Compound  Space group  Method  Result  expt.
cubic Laves phase lanthanum dialuminide  -  BEEF-vdW  a 8.137 Å  a = 8.16 Å (C15 (Cu2Mg type))
NaP₂S₆Sm  No. 14  BLYP  a 12.436 Å; cell parameter along the b axis 7.504 Å; unit cell dimension c 11.415 Å; lattice angle β 110.18 deg  -
sulvanite copper niobium selenide  -  BEEF-vdW  a 5.772 Å  a = 5.654 Å (powder)
corundum-type Mg₄O₉Ta₂  -  HSE06+D3  a 5.111 Å; unit cell dimension c 13.891 Å  a = 5.17, c = 14.143 Å (Nb2Mn4O9 type)
malayaite (CaO₅SiSn)  -  revPBE  a 6.879 Å; cell parameter along the b axis 9.023 Å; unit cell dimension c 7.330 Å; lattice angle β 113.89 deg  a = 6.668 Å (X-ray diffraction, on the paper's own axes)
iridium diselenide  No. 62  optB86b-vdW  a 21.127 Å; cell parameter along the b axis 3.780 Å; unit cell dimension c 5.986 Å  a = 20.94, b = 3.74, c = 5.93 Å (diffraction, on the paper's own axes)
thortveitite-type Mn2P2O7  C2/m  r2SCAN+D4  a 6.619 Å; cell parameter along the b axis 8.539 Å; unit cell dimension c 4.531 Å; lattice angle β 102.69 deg  a = 6.62, b = 8.578, c = 4.538 Å (powder, 296 K, X-ray diffraction, on the paper's own axes)
gamma'-molybdenum monocarbide  -  LAK  a 3.045 Å; unit cell dimension c 10.632 Å  a = 2.932, c = 10.97 Å (γ', TiP type, probably stabilised by oxygen or other impurities)
trigonal strontium digermanide  -  HSEsol  a 4.079 Å; unit cell dimension c 5.124 Å  a = 4.104, c = 5.165 Å (experimental value quoted from Evers et al.)
Cu₄O₃  No. 141  PBEsol  a 5.800 Å; unit cell dimension c 9.755 Å  a = 5.837, c = 9.932 Å (paramelaconite)
Cl₃HgTl  No. 62  r2SCAN0  a 9.309 Å; cell parameter along the b axis 4.389 Å; unit cell dimension c 14.077 Å  a = 9.16, b = 4.355, c = 14.04 Å (powder X-ray diffraction, on the paper's own axes)
antifluorite magnesium plumbide  -  RPBE  a 6.999 Å  a = 6.836 Å (antifluorite, 298 K)
AgZr₂  No. 139  vdW-DF2  a 3.320 Å; unit cell dimension c 12.481 Å  a = 3.246, c = 12.004 Å (MoSi2 type)
C15 LuFe2  Fd-3m  r2SCAN+D4  a 7.193 Å  a = 7.222 Å (C15 Cu2Mg type)
barium hexaboride  No. 221  r2SCAN  a 4.268 Å  a = 4.262 Å
S₄Tm₂Zn  No. 62  HSE06+D3  a 13.130 Å; cell parameter along the b axis 7.657 Å; unit cell dimension c 6.211 Å  a = 13.308, b = 7.769, c = 6.285 Å (diffraction, on the paper's own axes)
caesium metavanadate  No. 57  LAK  a 5.453 Å; cell parameter along the b axis 12.230 Å; unit cell dimension c 5.788 Å  a = 5.393, b = 12.249, c = 5.786 Å (diffraction, on the paper's own axes)
AsCs₃Nb₂Se₁₁  No. 9  AM05  a 15.271 Å; cell parameter along the b axis 14.321 Å; unit cell dimension c 10.293 Å; lattice angle β 95.60 deg  -
hexagonal close-packed terbium metal  -  revPBE+D3  a 3.569 Å; unit cell dimension c 5.600 Å  a = 3.605, c = 5.697 Å (α, hcp, 298 K)
Al₂H₂O₆Si  No. 62  optB88-vdW  a 9.023 Å; cell parameter along the b axis 8.588 Å; unit cell dimension c 4.693 Å  -
perovskite samarium chromite  -  HSE06+D3  a 5.472 Å; cell parameter along the b axis 7.570 Å; unit cell dimension c 5.299 Å  a = 5.488, b = 7.626, c = 5.354 Å (powder, X-ray diffraction, on the paper's own axes)
monazite-type samarium orthophosphate  -  PBE  a 6.399 Å; cell parameter along the b axis 6.969 Å; unit cell dimension c 8.116 Å; lattice angle β 125.72 deg  b = 6.89 Å (powder X-ray diffraction, on the paper's own axes)
Li₂O₆TeW  No. 14  revPBE  a 5.491 Å; cell parameter along the b axis 13.538 Å; unit cell dimension c 8.723 Å; lattice angle β 124.58 deg  -
spinel iron chromium sulfide  No. 227  optB88-vdW  a 9.896 Å  a = 9.998 Å (spinel)